Calculated properties

We ran MS2 on IrRh2 in I4/mmm, No. 139 and found that its average volume per atom is 14 Å³ per atom.
When SrTl2O2 in R-3m, No. 166 is calculated with PET-OMAD-S+D3(BJ) (machine-learned potential), the compression modulus is 56 GPa.
When TiCrMo in Imma, No. 74 is calculated with MS-B86bl, the density of electronic states g(E) within roughly 0.2 eV on either side of the Fermi level is 0.577 states/eV per atom.
In experiments on MoO3 (orthorhombic alpha-MoO3, Pnma), the band gap is 3.2 eV. When molybdenum trioxide in Pnna, No. 52 is calculated with DFT-HSE06, the calculated band-gap energy is 3.1 eV.